Formula & Symmetry & Case & Method & Remark & Result & lab value \\
\hline
tetragonal ordered Sn0.25Si0.75 & P-4m2, tetragonal & +2% isotropic strain within the (110) plane & r2SCAN meta-GGA & - & atomic volume 24 Å³ per atom & - \\
monoclinic ordered Hf0.5Ti0.5O2 & P2/c, monoclinic & - & SevenNet-l3i5+D3(BJ) (machine-learned potential) & - & ΔE_f -3.3 eV per atom & HfTiO4 (orthorhombic alpha-PbO2 type, disordered, Pbcn): formation enthalpy -2034 kJ/mol (powder, 298 K, oxide-melt solution calorimetry with tabulated oxide enthalpies) \\
rhombohedral Ga3Sc3YN7 & R3m, rhombohedral & - & DFT (PBEsol) & - & atomic volume 11 Å³ per atom & - \\
rutile cobalt difluoride & - & -3% isotropic strain within the (001) plane & DFT (PBEsol) & doubtful & theoretical band-gap energy 0.2 eV & - \\
AlGa3AsP3 & R3m & - & DFT-LDA & - & conduction-band effective mass 0.33 m₀ & - \\
Co2Ni2SiGe & P3m1 & - & LDA (VWN) & - & density of electronic states g(E) within roughly 0.2 eV on either side of the Fermi level 0.761 states/eV per atom; largest on-site spin moment 0.000 μ_B & - \\
ZnSc2SiO6 & I4/m & - & GLLB-SC & doubtful & hole eff. mass (directional harmonic avg.) 1.289 m₀ & - \\
trigonal MgPbLi2P2O8 & P-3, trigonal & -0.8% strain applied along the [11-20] axis & DFT-LDA & doubtful & conduction-band effective mass 0.72 m₀ & - \\
alpha-nickel sulphide & P6_3/mmc, hexagonal & -1% isotropic strain within the (0001) plane & MACE-MPA-0 (machine-learned potential) & - & strain energy E_s 1.643 meV/atom; half-trace of the in-plane stress tensor (compression negative) -1.964 GPa & - \\
rock-salt indium mononitride & Fm-3m, cubic & +2.4% biaxial (001) strain at constant perpendicular cell length & DFT (PBEsol) & doubtful & density of electronic states g(E) within roughly 0.2 eV on either side of the Fermi level 0.024 states/eV per atom & - \\
MgZnGe2O6 & R3 & - & MACE-MPA-0 (machine-learned potential) & - & frequency of the lowest Γ-point optical mode (negative values denote imaginary frequencies) 120.9 cm⁻¹ & - \\
alpha-cristobalite silicon(IV) oxide & - & - & GLLB-SC & - & theoretical band-gap energy 9.8 eV & SiO2 (hexagonal, P3121): band gap 8.9 eV (direct) \\